formula & symmetry & system & theory & remark & result & expt. \\
\hline
Y$_3$PdNiCuSi$_3$ & P$\bar{6}$ & biaxially strained by -2.4% in the (0001) plane & HISS & - & density of electronic states g(E) within roughly 0.2 eV on either side of the Fermi level 0.224 states/eV per atom; ΔE vs. the undeformed cell 10.36 meV/atom; average in-plane stress (tensile positive) -4.187 GPa & - \\
Sc4Ru2NiGa & R-3m & - & LAK & - & density of electronic states g(E) within roughly 0.2 eV on either side of the Fermi level 0.391 states/eV per atom & - \\
HgTe (mercuric telluride) & P6$_3$/mmc & - & AM05 & doubtful: it relaxed to a cell whose proportions differ from the given one's by over 8% & density of electronic states g(E) within roughly 0.2 eV on either side of the Fermi level 0.487 states/eV per atom; average v$_F$ 2.299 10⁵ m/s & - \\
Cr3Si-type Nb$_3$Sb & - & uniaxial strain ∥ [001]: -2% & PBEsol & - & density of electronic states g(E) within roughly 0.2 eV on either side of the Fermi level 0.572 states/eV per atom; ΔE vs. the undeformed cell 7.382 meV/atom; uniaxial normal stress (compression negative) -6.355 GPa & - \\
LaNd2SnO & P4/mmm & -2% biaxial strain in the (001) plane & HSE06 & doubtful & density of electronic states g(E) within roughly 0.2 eV on either side of the Fermi level 0.683 states/eV per atom; ΔE vs. the undeformed cell 9.136 meV/atom & - \\
TaW$_2$Ga & Ama2 & - & PBEsol & - & density of electronic states g(E) within roughly 0.2 eV on either side of the Fermi level 0.438 states/eV per atom & - \\
Zr$_2$GeC MAX phase & P6$_3$/mmc & - & MS2 & - & density of electronic states g(E) within roughly 0.2 eV on either side of the Fermi level 0.358 states/eV per atom & - \\
Hf$_2$ZrTiN$_4$ & C2/m & biaxially strained by +3% in the (100) plane & PBEsol & - & density of electronic states g(E) within roughly 0.2 eV on either side of the Fermi level 0.368 states/eV per atom; ΔE vs. the undeformed cell 28.56 meV/atom; average in-plane stress (tensile positive) 13.84 GPa & - \\
Al$_5$N$_3$Sb$_2$ & I4/mmm & - & r2SCAN+D4 & doubtful & density of electronic states g(E) within roughly 0.2 eV on either side of the Fermi level 0.332 states/eV per atom & - \\
1T-hafnium ditelluride & P$\bar{3}$m1 & strained +1.5% in shear between [1$\bar{1}$00] and [11$\bar{2}$0] & LDA & - & density of electronic states g(E) within roughly 0.2 eV on either side of the Fermi level 0.303 states/eV per atom; average v$_F$ 5.579 10⁵ m/s; ΔE vs. the undeformed cell 0.709 meV/atom; shear stress τ 0.548 GPa & - \\
PtAl$_5$ & P$\bar{3}$m1 & - & rSCAN & - & density of electronic states g(E) within roughly 0.2 eV on either side of the Fermi level 0.348 states/eV per atom & - \\
Co$_3$Ni$_7$ & Amm2 & uniaxial strain ∥ [100]: -1% & r2SCAN & - & density of electronic states g(E) within roughly 0.2 eV on either side of the Fermi level 0.934 states/eV per atom; electron spin polarization in an energy window around E$_F$ -70.11 %; maximum local spin moment 1.938 Bohr magnetons & - \\
PtIrGeSi & Pm & (010) in-plane biaxial strain of +1.5%, no out-of-plane cell relaxation & r2SCAN+rVV10 & - & density of electronic states g(E) within roughly 0.2 eV on either side of the Fermi level 0.153 states/eV per atom & - \\
La2AgGa & Fm-3m & on the lattice of La2AgSi & HSE06 & - & density of electronic states g(E) within roughly 0.2 eV on either side of the Fermi level 0.727 states/eV per atom; average v$_F$ 2.801 10⁵ m/s; Hill shear modulus 23.45 GPa; Young's modulus (Voigt–Reuss–Hill average) 62.54 GPa; C$_{11}$ 81.99 GPa; C$_{12}$ 52.85 GPa & - \\
Ba$_2$TiNbO$_6$ & P4/mmm & - & AM05 & - & density of electronic states g(E) within roughly 0.2 eV on either side of the Fermi level 0.222 states/eV per atom & - \\
BaPbScTiO6 & F-43m & - & PBEsol+U & - & density of electronic states g(E) within roughly 0.2 eV on either side of the Fermi level 0.642 states/eV per atom; maximum local spin moment 0.000 Bohr magnetons & - \\
NbTi$_4$N$_5$ & I4/mmm & - & r2SCAN & - & density of electronic states g(E) within roughly 0.2 eV on either side of the Fermi level 0.410 states/eV per atom; Hill shear modulus 188.5 GPa; Young's modulus (Voigt–Reuss–Hill average) 468.0 GPa; C$_{11}$ 541.9 GPa; C$_{12}$ 223.0 GPa; C$_{13}$ 136.8 GPa & - \\
Pt$_3$S$_2$Se$_2$Te$_2$ & P3m1 & uniaxial strain ∥ [11$\bar{2}$0]: +1.5% & LAK & - & density of electronic states g(E) within roughly 0.2 eV on either side of the Fermi level 0.205 states/eV per atom & - \\
InTeBr & C2/m & on the lattice of RhTeBr & rMS-RPBEl & - & density of electronic states g(E) within roughly 0.2 eV on either side of the Fermi level 0.125 states/eV per atom & - \\
Cr$_2$NiSn$_3$ & Cmmm & - & HSE06 & - & density of electronic states g(E) within roughly 0.2 eV on either side of the Fermi level 0.372 states/eV per atom; maximum local spin moment 3.719 Bohr magnetons & - \\
Hf$_3$Ru$_4$Zn & R$\bar{3}$m & - & HISS & - & density of electronic states g(E) within roughly 0.2 eV on either side of the Fermi level 0.393 states/eV per atom & - \\
Ni5Si & P-62m & +2.25% uniaxial strain along [11-20] & TPSS & - & density of electronic states g(E) within roughly 0.2 eV on either side of the Fermi level 1.255 states/eV per atom & - \\
SmNiRuGe2 & I-4m2 & at 3 GPa & r2SCAN & - & density of electronic states g(E) within roughly 0.2 eV on either side of the Fermi level 1.190 states/eV per atom; electron spin polarization in an energy window around E$_F$ 65.50 %; maximum local spin moment 5.522 Bohr magnetons & - \\
Fe$_3$Sn & P6$_3$/mmc & - & PBEsol+SOC & - & density of electronic states g(E) within roughly 0.2 eV on either side of the Fermi level 0.640 states/eV per atom; maximum local spin moment 2.204 Bohr magnetons; maximum on-site orbital magnetic moment (absolute value) 0.059 Bohr magnetons & ordered moment 2.2 μB (for Fe, saturation magnetisation) \\